Calculated properties

Crystal & Symmetry & experiment & Theory & Result \\
\hline
rock-salt ZrC & Fm-3m & volume = 12.98 Å³/atom (298 K, diffraction) & MS-PBEl & mean atomic volume 13.1 Å³ per atom \\
PtZn$_2$Ga & P4/mmm & - & HSE & ΔE$_f$ -0.41 eV atom⁻¹ \\